DFT results

PBEsol+D3(BJ) predicts that Cs$_{2}$PdH$_{6}$ (Fm-3m) (under 3 GPa pressure) has a volume per atom of 15.8 Å³ per atom.

MACE-MPA-0 (machine-learned potential) predicts that ordered CdS$_{0.25}$Se$_{0.5}$Te$_{0.25}$ (R3m) (+2% equibiaxial strain in (10-10)) has a lowest ω$_{opt}$(Γ) (< 0 if imaginary) of 26.59 1/cm.

evGW@r2SCAN predicts that Sb2SSeTe (P21/m) (under biaxial strain of +3% in the (010) plane) has a calculated minimum direct energy gap of 0.879 eV.

LDA+U gives SrMoS$_{4}$ (I4$_{1}$/a) an effective mass of electrons of 1.03 m_0.

N12 gives LaZrBi (P4/nmm) an electronic DOS in a window of about ±0.2 eV centered on the Fermi energy of 1.103 states/eV per atom.

DFT-r2SCAN gives HfRh2Cu (P4/mmm) a lowest ω$_{opt}$(Γ) (< 0 if imaginary) of 121.7 1/cm.

PBEsol+SOC predicts that Ba2CuO6Te (I4/mmm) has an electronic DOS in a window of about ±0.2 eV centered on the Fermi energy of 0.154 states/eV per atom, a largest local spin magnetic moment μ$_{spin}$ of 0.484 μB and a largest single-atom μ$_{orb}$ (magnitude) of 0.120 μB.

SCAN+rVV10 gives HfO$_{2}$ (P4$_{2}$/nmc) (+1.2% equibiaxial strain in (100)) a volume per atom of 11.0 Å³ per atom. As measured, unstrained HfO2 (P21/c) has a volume of 11.53 Å³/atom (diffraction).

DFT-HSE06 gives Zr$_{2}$PdNi$_{3}$Al$_{2}$ (P3m1) a volume per atom of 15.1 Å³ per atom.

SOGGA11-X gives TeO$_{3}$ (R-3c) a calculated minimum direct energy gap of 5.157 eV.

HSE12 gives TlNaTeBr$_{4}$Cl$_{2}$ (C2) (in the KNaTeBr$_{4}$Cl$_{2}$ lattice) a calculated band gap of 3.04 eV.

rVV10 gives alpha-V$_{2}$O$_{5}$ (Pmmn) a cell length a of 3.564 Å, a unit-cell edge length b of 11.74 Å, a calculated density of 3.344 g/cm³ and an avg. NN distance r$_{NN}$ of 1.708 Å. In experiments on V2O5 (Pmmn), a = 3.562 Å (12 K, X-ray powder diffraction, on the paper's own axes) and the density is 3.36 g/cm³ (orthorhombic).

DFT-r2SCAN gives In$_{2}$BSb$_{3}$ (P3m1) a formation energy of 0.21 eV/atom.

DFT-HSE06 gives Pt$_{2}$CuZn$_{5}$ (I4/mmm) an electronic DOS in a window of about ±0.2 eV centered on the Fermi energy of 0.235 states/eV per atom.

DFT-r2SCAN gives Ga$_{6}$N$_{3}$PAs$_{2}$ (P31m) a lowest ω$_{opt}$(Γ) (< 0 if imaginary) of 83.49 1/cm.

r2SCAN+D3(BJ) predicts that 2H-GaS (uniaxial [0001] strain of -1.5%) has a volume per atom of 21.2 Å³ per atom. In experiments on unstrained GaS (P63/mmc), the volume is 21.57 Å³/atom (diffraction).

DFT-r2SCAN gives Sn$_{2}$Te$_{3}$ (R-3m) (remark: doubtful: it includes the strain energy of another functional's geometry) a formation energy of -0.22 eV/atom.

DFT-PBEsol gives AuPt2Zn (I-4m2) (-1% biaxial strain in the (001) plane) an electronic DOS in a window of about ±0.2 eV centered on the Fermi energy of 0.626 states/eV per atom, a Fermi velocity averaged over the Fermi surface of 4.061 10⁵ m/s, an E$_{strained}$ − E$_{unstrained}$ of 1.481 meV/atom and a mean in-plane normal stress in the tension-positive convention of -1.583 GPa.

DFT-HSE06 gives chalcopyrite-type ZnGeP$_{2}$ (+1% equibiaxial strain in (110)) a lowest ω$_{opt}$(Γ) (< 0 if imaginary) of 100.8 1/cm.

rMS-RPBEl gives Sn2GeSiO8 (Cmmm) (remark: doubtful: it includes the strain energy of another functional's geometry) a formation energy of -1.64 eV/atom.

r2SCAN0 predicts that Al$_{2}$NP (R3m) has a calculated band gap of 1.27 eV.

DFT-HSE06 predicts that V$_{2}$MoCr (F-43m) has a lowest ω$_{opt}$(Γ) (< 0 if imaginary) of 253.1 1/cm.

DFT-r2SCAN gives TaNbRu4Co2 (I4/mmm) a volume per atom of 13.6 Å³ per atom.

DFT-HSE06 predicts that CaZnO$_{2}$ (P4/mmm) has a formation energy of -2.02 eV/atom.

PBEsol+DMFT predicts that Mn2SnO4 (Cmmm) has a calculated band gap of 2.53 eV.

DFT (LDA) predicts that CdZn$_{2}$O$_{3}$ (P3m1) has a calculated band gap of 0.00 eV.

DFT-PBEsol gives ordered Rb$_{0.25}$K$_{0.5}$Na$_{0.25}$Br (P2/m) (under biaxial strain of +3% in the (001) plane, other dimensions fixed) (remark: without LO-TO splitting) a highest phonon wavenumber at q = 0 (without LO–TO splitting) of 134 1/cm.

r2SCAN-L gives LiScTe$_{2}$ (R-3m) an effective mass of electrons of 0.57 m_0.

DFT-r2SCAN gives Pb$_{2}$FeWO$_{6}$ (Fm-3m) a calculated density of 9.833 g/cm³, an avg. NN distance r$_{NN}$ of 2.124 Å, a cell length a of 7.972 Å and an average of the 12 shortest interatomic distances from the Pb site of 2.819 Å. In experiments on it, a = 8.05 Å.

LAK predicts that Ag2CO3 (P21/m) (at 7.5 GPa) has a calculated minimum direct energy gap of 1.845 eV.

Tersoff (force field) gives Si$_{3}$C (Pmn2$_{1}$) (-1% equibiaxial strain in (100)) a volume per atom of 14.1 Å³ per atom.

DFT-HSE06 predicts that Mn$_{2}$SnS$_{4}$ (Cmmm) has a cell length a of 7.432 Å, a unit-cell edge length b of 10.49 Å, a lattice parameter c of 3.671 Å, a calculated density of 4.139 g/cm³, an avg. NN distance r$_{NN}$ of 2.564 Å and a smallest first-neighbour distance of tin of 2.537 Å. As measured, it has a = 7.407, b = 10.475, c = 3.667 Å (single crystal, single-crystal and powder X-ray diffraction, on the paper's own axes). As measured, Mn2SnS4 (tetragonal) has a density of 4.15 g/cm³ (calculated from X-ray cell).